DFT results

Crystal & Space group & Case & measured & Theory & Remark & Result \\
\hline
2H-AlP & - & P = 2 GPa & AlP (cubic, F-43m) at ambient pressure: electronic permittivity 7.4 & PBEsol & - & lowest optical phonon at the zone centre (negative if imaginary) 93.64 cm⁻¹; mean electronic relative permittivity 8.396 \\
strontium carbide (SrC2) & I4/mmm & at the lattice parameters of BaC2 & - & PBE & - & elastic constant C11 47.22 GPa; elastic constant C12 -4.69 GPa; elastic constant C13 9.21 GPa; elastic constant C33 54.21 GPa; elastic constant C44 -5.27 GPa \\
barium calcium hafnium oxide (BaCaHf2O6) & Amm2 & - & - & LDA & - & theoretical band gap 3.63 eV \\
InGaS2 & P-6m2 & - & - & PBEsol & - & electron effective mass 0.15 electron masses \\
ordered Ga0.75Al0.25P & Amm2 & P = 4.5 GPa & - & rSCAN & - & volume 19.6 Å³ per atom \\
MnNi2Si & Fm-3m & - & - & LDA & - & volume 10.8 Å³ per atom \\
potassium lithium tantalum oxide (KLiTa2O6) & Cmmm & - & - & SevenNet-l3i5 (machine-learned potential) & - & lowest optical phonon at the zone centre (negative if imaginary) -210.1 cm⁻¹ \\
indium telluride (InTe) & P6_3/mmc & under biaxial strain of -2.4% in the (0001) plane & unstrained InTe (Fm-3m): volume 29.22 Å³/atom (diffraction) & PBE+D3(BJ) & - & volume 34.1 Å³ per atom \\
ordered IrCl0.5Br2.5 & Amm2 & - & - & PBE+D3(BJ) & - & volume 27.4 Å³ per atom \\
ordered Hf0.5Zr0.5O2 & P-4m2 & P = 3 GPa & - & PBE & - & electron effective mass 0.86 electron masses \\
gallium aluminum oxide (GaAlO3) & Pm-3m & - & - & PBE & - & volume 9.9 Å³ per atom \\
HfGe2TiO8 & C2/m & - & - & PBEsol & - & hole mass (harmonic mean over directions) 1.746 m_e \\
lead platinum cobalt oxide (PbPtCo2O4) & P2/m & - & - & PBE & - & formation energy -0.81 eV per atom \\
TaNbN2 & P-6 & +1.5% biaxial strain in the (0001) plane & - & PBEsol & - & energy relative to the unstrained cell 9.860 meV/atom; mean in-plane stress, positive in tension 9.691 GPa \\
CdCoO2 & P4/mmm & - & - & PBE & not the ground state & volume 11.9 Å³ per atom \\
Ga4In2N3Sb3 & Cm & - & - & rSCAN & doubtful & density of states within about 0.4 eV of the Fermi level 0.237 states/eV per atom \\
Al6P3AsSb2 & Pm & - & - & SevenNet-0 (machine-learned potential) & - & formation energy -0.42 eV per atom \\
BaSrSbCl & P4/mmm & - & - & PET-OMat-S (machine-learned potential) & - & volume 37.8 Å³ per atom \\
cubic PbF2 & - & - & band gap 5.0 eV (cubic) & GW (G₀W₀@PBE) & - & theoretical band gap 6.40 eV \\
L12 MgAg3 & Pm-3m & under biaxial strain of +1% in the (001) plane & unstrained MgAg3 (Pm-3m): volume 17.34 Å³/atom (diffraction) & EAM (force field) & - & volume 18.2 Å³ per atom \\
yttrium gallium aluminum phosphide (YGa2AlP4) & Pm & - & - & MACE-MPA-0 (machine-learned potential) & without LO-TO splitting & highest zone-center phonon 409 cm⁻¹ \\
lead hafnium titanium oxide (Pb2HfTiO6) & P4/mmm & - & - & LDA & - & density 9.629 g/cm³; mean distance to the nearest neighbour 2.121 Å; lattice constant a 4.004 Å; lattice constant c 7.924 Å; mean distance from the Ti site to its 6 nearest neighbours 1.967 Å \\
tetragonal perovskite LiLaTi2O6 & - & - & - & MACE-MPA-0 (machine-learned potential) & - & elastic constant C44 72.87 GPa \\
potassium oxide (KO3) & I4/mcm & - & - & PBE & doubtful: the average over energy may be far from the value at the Fermi level itself, and can even change the other way & density of states within about 0.4 eV of the Fermi level 0.662 states/eV per atom \\